DFT results

CoCu (P6_3/mmc), +1.5% (0001) biaxial strain, out-of-plane dimension fixed by AM05 => net magnetic moment 0.8 μB per atom
Sr2HfRuO6 (I4/m) by revTPSS => net magnetic moment 0.2 μB per atom
NiFe (Cm), +2% (001) biaxial strain, out-of-plane dimension fixed by DFT-PBE => net magnetic moment 1.7 μB per atom [experimental value: unstrained Fe0.5Ni0.5 (alloy, Fm-3m): saturation moment per atom = 1.69 μB (experimental value quoted from Swartzendruber et al.)]
nickel fluoride (NiF2) (P4_2/mnm), keeping the MnF2 lattice by DFT-PBE => net magnetic moment 0.0 μB per atom